How well do first-principles methods describe C5H6N4OS (C2/c)?

Volume: calculated: r2SCAN+rVV10 10.01 Å³/atom | lab: 10.54 Å³/atom (diffraction)